| Compound | Symmetry | Case | Functional | Remark | Result | experiment |
|---|---|---|---|---|---|---|
| Ca4Ag2InGa | R-3m, no. 166 | - | HSE12s | - | density of states within about 0.4 eV of the Fermi level 0.542 states/eV per atom | - |
| (110) TiPdZnAl surface | F-43m, no. 216 | 8.7 Å thick film | r2SCAN+SOC | - | density of states within about 0.2 eV of the Fermi level 0.413 states/eV per atom | - |
| TiGe2O6 | C222 | - | rigid-ion Morse (force field) | doubtful: the cell and its end members may not have kept one structure | energy of mixing from TiO2 and GeO2 in the P6222 structure 0.886 meV/atom | - |
| RaGaAs | P3m1, no. 156 | - | PET-MAD-S 1.6 (machine-learned potential) | - | volume 30.7 Å³/atom | - |
| (110) Ta8Cr surface | I4/mmm, no. 139 | 20.6 Å thick film | HSE | doubtful: it includes the strain energy of another functional's geometry | surface energy 2.54 J/m2 | - |
| Fr3YLu2S6 | C2/m | - | HSE | - | density 6.182 g/cm³; mean distance to the nearest neighbour 2.934 Å; lattice constant a 7.031 Å; lattice constant b 12.18 Å; lattice constant c 8.488 Å; β of the conventional cell 106.0 ° | - |
| PtInF6 | C2/m | - | r2SCAN+rVV10 | doubtful: the average over energy may be far from the value at the Fermi level itself, and can even change the other way | density of states within about 0.2 eV of the Fermi level 0.627 states/eV per atom | - |
| CaSn3Se4 | Cmmm | neutral Sn vacancy (site 2 of 2), 32-atom cell, from the pure elements | r²SCAN | - | formation energy 0.78 eV | - |
| MgCd2Zn3S6 | Cm, no. 8 | substitutional mercury on the zinc site (site 1 of 3), 1 of 9 replaced | DD-RSH-CAM | - | computed widest gap near the Fermi level 3.403 eV; computed gap between filled and empty levels 3.403 eV | - |
| Pd3Se2 | R32, no. 155 | neutral palladium-on-selenium antisite, supercell of 45 atoms, under palladium-rich conditions | r²SCAN | - | formation energy 1.88 eV | - |
| Sr6InAl | I4/mmm | (100) surface, 8.6 Å film | HSE | - | work function 2.80 eV | - |
| HfTiV2Ge2 | I4mm, no. 107 | - | SG4 | - | density of states within about 0.4 eV of the Fermi level 0.606 states/eV per atom | - |
| BaPd2Ga | Pmmn | - | GGA-PBEsol | - | elastic Debye temperature 193.6 K | - |
| BaSr3Sb2O | I4mm, no. 107 | - | GGA-PBEsol | - | elastic Debye temperature 237.9 K | - |
| LiOsF6 | R-3, no. 148 | - | HSE | - | lattice constant a 5.352 Å; lattice constant c 13.58 Å; density 4.602 g/cm³; mean distance to the nearest neighbour 1.898 Å; shortest distance between two atoms 1.877 Å | a = 5.106, c = 13.611 Å (299 K, synchrotron powder XRD) |
| (11-20) RuRhCoAl surface | P3m1, no. 156 | 4.1 Å thick film | DFT-LDA | - | work function 4.59 eV | - |